First-principles data

Formula  Space group  System  Functional  Remark  Result  measured
Zr2SnPtS8  P3m1  on the lattice of Zr2SnPtSe8  HSE12  -  calculated smallest valence-to-conduction band gap at the same k-point 2.195 eV  -
intermetallic LaPd4Zn2  I4/mmm  -  PET-OMat-S (machine-learned potential)  -  atomic volume 18 A^3/atom  -
ordered BaSe0.25Te0.75  Pmmm  -1.6% biaxial strain in the (001) plane  PBEsol  -  lowest Γ-point phonon frequency excluding acoustic modes (imaginary reported as negative) 38.50 cm⁻¹; ε_∞ (isotropic average) 6.201; long-wavelength refractive index n_∞ averaged over polarisation directions 2.490  -
Ba4Cd4SiGe3  I4mm  -  r2SCAN  -  atomic volume 29 A^3/atom  -
cadmium mercury zinc telluride (Cd3HgZn2Te6)  Cm  +2% biaxial strain in the (100) plane  PBEsol  -  calculated smallest valence-to-conduction band gap at the same k-point 0.391 eV  -
barium scandium gold oxide (Ba2ScAuO6)  Fm-3m  on the lattice of Ba2YAuO6  r2SCAN  -  calculated smallest valence-to-conduction band gap at the same k-point 1.480 eV  -
intermetallic Pt3Rh  Pm-3m  -  LDA  -  atomic volume 14 A^3/atom  -
HfTi2SiO8  Cmm2  -  PBEsol  -  E_form -3.1 eV per atom  -
intermetallic YAu2Mg2  I4/mmm  -  optB88-vdW  -  atomic volume 21 A^3/atom  -
strontium barium oxide (Sr5BaO6)  C2/m  -  PBEsol  -  bulk modulus B_0 90 GPa  -
rubidium potassium beryllium phosphide (Rb2K2BeP2)  R3m  -  r2SCAN+D3(BJ)-ATM  -  reciprocal of the direction-averaged inverse hole effective mass 2.241 m₀; max. Γ phonon freq. (computed cell) 877.2 cm⁻¹; mixing energy relative to Rb4BeP2 and K4BeP2 in the R-3m structure 7.393 meV per atom  -
Nb2W2CN3  Pm  -  optB88-vdW  -  near-Fermi-level density of states (DOS, window half-width ≈ 0.2 eV) 0.255 states/eV per atom  -
titanium vanadium carbide (TiVC)  P4/nmm  -  SCAN  -  atomic volume 12 A^3/atom  -
NaCuO  I4/mmm  -  PBEsol  -  atomic volume 15 A^3/atom  volume = 15.27 Å³/atom (diffraction)
strontium scandium telluride (SrSc2Te4)  P2/m  -  PBEsol  -  E_form -1.4 eV per atom  -
triclinic CaGe2O5  -  -1% biaxial strain in the (100) plane  rigid-ion Morse (force field)  doubtful  energy difference ΔE with respect to the unstrained lattice 2.193 meV per atom; average in-plane stress (tensile positive) -3.003 GPa  -
intermetallic Zr2MoAu  P4/mmm  -  HSE06  -  near-Fermi-level density of states (DOS, window half-width ≈ 0.2 eV) 0.616 states/eV per atom; mean Fermi speed 4.662 10⁵ m/s  -
MgLaNO  Pmc21  -  PBEsol  doubtful  ε_∞ (isotropic average) 5.765; long-wavelength refractive index n_∞ averaged over polarisation directions 2.401  -
RbAsCl3F  P1  -  SevenNet-l3i5 (machine-learned potential)  doubtful: it relaxed to a cell whose proportions differ from the given one's by over 8%  E_form -1.5 eV per atom  -
Ba2HfTaO6  Fm-3m  -  HSE06  doubtful: it includes the strain energy of another functional's geometry  E_form -3.2 eV per atom  -
intermetallic La2Zn2Sn  Immm  -  PET-OMat-S (machine-learned potential)  -  E_form -0.5 eV per atom  -
CoCuAl2  Fm-3m  on the lattice of IrCuAl2  PBEsol+SOC  -  near-Fermi-level density of states (DOS, window half-width ≈ 0.2 eV) 0.582 states/eV per atom; maximum spin magnetic moment on a single atom 0.000 μB  -
ScAgSeTe  R-3m  at 0.5 GPa  r2SCAN+SOC  -  calculated band-gap energy 1.1 eV  -
CuPSe  Pnma  on the lattice of CuPS  HSE12s  -  near-Fermi-level density of states (DOS, window half-width ≈ 0.4 eV) 0.089 states/eV per atom  -